Computed values

In2TiH6 (C2/m) by r²SCAN (remark: doubtful: it includes the strain energy of another functional's geometry) → E_form 0.2 eV/atom
CGeSn4 (Cm) by PET-OMAD-S (machine-learned potential) → E_form 0.4 eV/atom
BaO6Pb2Ti (P4mm) by HSE → calculated band gap 1.4 eV
Al2B5N6P (R3m), +3% biaxial strain in the (0001) plane by r²SCAN → energy relative to the unstrained structure 25.22 meV/atom, average in-plane normal stress (+ tensile, − compressive) 16.11 GPa
Br4Rb2Zn (I4/mmm) by HSE → E_form -1.5 eV/atom
AlBCu2S4 (I-4) by r²SCAN → minimum optical phonon frequency ω_min at the Γ point (imaginary modes negative) 90.88 cm⁻¹, isotropic average of the lattice thermal conductivity tensor at 300 K 7.128 W/mK, κ_lat ⊥ c at 300 K 6.509 W/mK, c-axis lattice thermal conductivity at 300 K 8.365 W/mK, directionally averaged lattice thermal conductivity at 300 K without isotope scattering 7.175 W/mK
Au2S3Si (Cmc21) by r²SCAN → mean atomic volume 24 Å^3/atom
C2H6Zn (P21/c), at 1.5 GPa by HSE06+D3 → calculated smallest direct gap 5.698 eV
Al3CoTi2 (R-3m), on the lattice of Ti2AgAl3 by SevenNet-0 (machine-learned potential) (remark: without LO-TO splitting) → ω_max(Γ) 446 cm⁻¹
CsLiSe (P-6m2) by PBEsol on HSE06 bands + spin-orbit coupling → direction-averaged μ_e at 300 K 67.78 cm² V⁻¹ s⁻¹, basal-plane electron mobility at 300 K 65.88 cm² V⁻¹ s⁻¹, μ_e,∥c (300 K) 71.57 cm² V⁻¹ s⁻¹
Co2Zn2Ge (P-3m1) by SevenNet-0 (machine-learned potential) (remark: without LO-TO splitting) → ω_max(Γ) 246 cm⁻¹
B2Ru2Zn (P4/mbm) by r²SCAN+SOC → E_form -0.2 eV/atom
AuI2Rb3 (I4/mmm) by GGA-PBEsol → minimum optical phonon frequency ω_min at the Γ point (imaginary modes negative) 16.86 cm⁻¹, ε_∞ (isotropic average) 3.134, long-wavelength index of refraction (isotropic average) 1.770, linear birefringence (e-ray index minus o-ray index) -0.006
Ga2LuN3 (Imm2) by HSE (remark: without LO-TO splitting) → ω_max(Γ) 658 cm⁻¹
CaMg2P2 (P-3m1), -1.2% uniaxial strain along [0001] by B3PW91 → calculated smallest direct gap 3.578 eV, energy relative to the unstrained structure 0.991 meV/atom, σ_uniaxial (tensile > 0) -1.138 GPa
As2Mn (Pnnm) by HSE (remark: doubtful: the cell isn't fully relaxed) → mean atomic volume 16 Å^3/atom
alpha-quartz SiO2 (P3221), +0.5% uniaxial strain along [0001] by PET-OMat-S+D3(BJ) (machine-learned potential) → mean atomic volume 13 Å^3/atom [experiment: unstrained SiO2 (P3121): volume = 12.58 Å³/atom (diffraction)]
SrYAl4 (I-4m2) by r²SCAN+SOC → average DOS within approximately ±0.2 eV of the Fermi level 0.619 states/eV per atom
MgPSb3Si2Zn (P1), -1.6% uniaxial strain along [001] by r²SCAN → mean atomic volume 26 Å^3/atom
4H-CSi, +3% shear strain between [0001] and [1-100] by DFT-LDA → energy relative to the unstrained structure 4.619 meV/atom, shear stress 4.825 GPa
α-O2Te (P41212), -1% biaxial strain in the (110) plane by SevenNet-l3i5 (machine-learned potential) → mean atomic volume 15 Å^3/atom [experiment: unstrained O2Te (P41212): volume = 14.66 Å³/atom (diffraction)]
Nb4CN3 (Amm2) by GGA-PBEsol → E_form -1.1 eV/atom
CGeSn2 (P63mc) by r²SCAN → minimum optical phonon frequency ω_min at the Γ point (imaginary modes negative) 40.07 cm⁻¹
Ga3AlN4 (Amm2), +1.5% uniaxial strain along [001] by PBEsol+D3(BJ) → calculated smallest direct gap 2.208 eV [experiment: Ga3AlN4 (alloy, P63mc): band gap = 3.95 eV (film, 106 nm, 300 K, spectroscopic ellipsometry)]
CN2OSr2 (R-3m) by MS1 → mean atomic volume 17 Å^3/atom
MgGaAlSeS2Te (P1) by r²SCAN → mean atomic volume 26 Å^3/atom
CGe2Sn3 (I-4m2), -1% uniaxial strain along [001] by OFR2 → average DOS within approximately ±0.2 eV of the Fermi level 0.132 states/eV per atom
MgO (Pm-3m) by GGA-PBEsol → mean atomic volume 9 Å^3/atom [experiment: MgO (Fm-3m): volume = 9.35 Å³/atom (300 K, diffraction)]
AsGa4P2Sb (P3m1) by HSE → calculated smallest direct gap 0.276 eV
MgSeO4 (I-4) by HSE → calculated band gap 6.3 eV
Rb2KTeH (P4/mmm), +2% uniaxial strain along [100] by GGA-PBEsol → energy relative to the unstrained structure 1.277 meV/atom, σ_uniaxial (tensile > 0) 0.617 GPa
BaSe3 (P-421m), +3.6% uniaxial strain along [100] by GGA-PBEsol → mean atomic volume 27 Å^3/atom [experiment: unstrained BaSe3 (P-421m): volume = 28.15 Å³/atom (diffraction)]